DFT results

## MgHg2Zn2Se5 (I-4m2)
HSE06 results
lattice constant a: 4.192 Å
lattice constant c: 29.81 Å
density: 6.030 g/cm³
mean distance to the nearest neighbour: 2.547 Å

## orthorhombic V2Al (Cmcm), 6 GPa
r2SCAN results
lattice constant a: 4.208 Å
lattice constant b: 9.262 Å
lattice constant c: 4.118 Å
density: 5.333 g/cm³
mean distance to the nearest neighbour: 2.530 Å
shortest distance from V to its first shell of neighbours: 2.512 Å

## cubic TlTaF6 (Fm-3m)
r2SCAN results
lattice constant a: 9.430 Å
density: 3.956 g/cm³
mean distance to the nearest neighbour: 2.020 Å

## tetragonal SnTiGe2Te2 (P4mm), uniaxial [001] strain of +1.2%
PBEsol results
lattice constant a: 3.822 Å
lattice constant c: 9.027 Å
density: 7.142 g/cm³
mean distance to the nearest neighbour: 2.863 Å
shortest distance from Sn to its first shell of neighbours: 3.022 Å
longest distance from Sn to its first shell of neighbours: 3.114 Å

## body-centered cubic V, uniaxial [111] strain of +0.75%
r2SCAN results
lattice constant a: 2.982 Å
density: 6.378 g/cm³
mean distance to the nearest neighbour: 2.577 Å
shortest distance from V to its first shell of neighbours: 2.577 Å
longest distance from V to its first shell of neighbours: 2.601 Å
mean transverse strain: -0.328 %
experiment: unstrained V (bcc, Im-3m): a = 3.039 Å, density 6.1 g/cm³

## rhombohedral Ga2B2P3Sb (R3m)
PBEsol results
lattice constant a: 3.646 Å
lattice constant c: 36.14 Å
density: 4.500 g/cm³
mean distance to the nearest neighbour: 2.113 Å

## orthorhombic LaNbO4 (Cmc2_1)
r2SCAN results
lattice constant a: 3.947 Å
lattice constant b: 14.64 Å
lattice constant c: 5.682 Å
density: 5.984 g/cm³
mean distance to the nearest neighbour: 2.016 Å
experiment: LaNbO4 (monoclinic, C2/c): density 5.906 g/cm³ (powder, X-ray density, XRD unit cell)

## antiperovskite Ti3InN
r2SCAN results
lattice constant a: 4.181 Å
density: 6.190 g/cm³
mean distance to the nearest neighbour: 2.264 Å
shortest distance from In to its first shell of neighbours: 2.956 Å
longest distance from In to its first shell of neighbours: 2.956 Å
experiment: a = 4.19 Å (powder), density 6.15 g/cm³ (cubic, X-ray density)

## rhombohedral Zr2CO (R-3m), uniaxial [0001] strain of +0.5%
r2SCAN results
lattice constant a: 3.277 Å
lattice constant c: 16.37 Å
density: 6.887 g/cm³
mean distance to the nearest neighbour: 2.301 Å
shortest distance from C to its first shell of neighbours: 2.268 Å
longest distance from C to its first shell of neighbours: 2.268 Å

## tetragonal CaMgGe (P4/nmm)
r2SCAN results
lattice constant a: 4.400 Å
lattice constant c: 7.310 Å
density: 3.215 g/cm³
mean distance to the nearest neighbour: 2.881 Å

## monoclinic SiO2 (P2_1/c), under biaxial strain of -1.6% in the (001) plane
r2SCAN results
lattice constant a: 8.406 Å
lattice constant b: 4.921 Å
lattice constant c: 9.799 Å
density: 2.361 g/cm³
mean distance to the nearest neighbour: 1.611 Å
shortest distance from Si to its first shell of neighbours: 1.610 Å
experiment: unstrained SiO2 (hexagonal quartz-like): density 2.65 g/cm³

## trigonal Pt4S2Se5Te (P3m1)
r2SCAN+D3(BJ) results
lattice constant a: 3.723 Å
lattice constant c: 20.78 Å
density: 9.099 g/cm³
mean distance to the nearest neighbour: 2.499 Å
shortest distance from S to its first shell of neighbours: 2.442 Å
longest distance from S to its first shell of neighbours: 2.443 Å